Computed values

TaW$_{4}$C$_{5}$ in P6$_{3}$/mmc by r2SCAN -> shear modulus 231 GPa, Young's modulus of elasticity 578 GPa
Sr5Te2S3 in P-3m1 by r2SCAN+rVV10 -> shear modulus 30 GPa, Young's modulus of elasticity 73 GPa
Ti3Ta5Ir8Cu3Si8 in Amm2 by r2SCAN -> shear modulus 68 GPa, Young's modulus of elasticity 184 GPa
Bi2S3 in R-3m by r2SCAN+rVV10 -> shear modulus 21 GPa, Young's modulus of elasticity 53 GPa [observed: Bi2S3 (Pnma): Young's modulus = 41.5 GPa]
ErY2CuO6 in P-1 by r2SCAN -> shear modulus 71 GPa, Young's modulus of elasticity 185 GPa
Ti2AlSi3 in Amm2 by r2SCAN -> shear modulus 108 GPa, Young's modulus of elasticity 256 GPa
CaCN$_{2}$ in R-3m by r2SCAN -> shear modulus 19 GPa, Young's modulus of elasticity 53 GPa
RbCuPdSe5 in P21/m by r2SCAN -> shear modulus 14 GPa, Young's modulus of elasticity 35 GPa
RbSc$_{3}$Zr$_{4}$B$_{12}$O$_{2}$ in P-6m2 by r2SCAN -> shear modulus 156 GPa, Young's modulus of elasticity 367 GPa
LiMg$_{15}$Al$_{2}$Te$_{18}$ in P-1 by r2SCAN -> shear modulus 12 GPa, Young's modulus of elasticity 32 GPa
Pb$_{5}$Cd$_{3}$S$_{8}$ in R-3m by r2SCAN+rVV10 -> shear modulus 29 GPa, Young's modulus of elasticity 76 GPa
Sc$_{5}$GeTa$_{18}$S$_{36}$ in P321 by r2SCAN+rVV10 -> shear modulus 68 GPa, Young's modulus of elasticity 165 GPa
Y$_{6}$In$_{2}$HfN$_{9}$ in P-31m by r2SCAN -> shear modulus 111 GPa, Young's modulus of elasticity 278 GPa
Cs$_{2}$HgSnS$_{4}$ in P-1 by r2SCAN+rVV10 -> shear modulus 5 GPa, Young's modulus of elasticity 14 GPa
Ba8Bi4Sc3GaO24 in Pm-3m by r2SCAN -> shear modulus 88 GPa, Young's modulus of elasticity 218 GPa
Zr$_{2}$MoAl$_{3}$ in Cmcm by r2SCAN -> shear modulus 84 GPa, Young's modulus of elasticity 209 GPa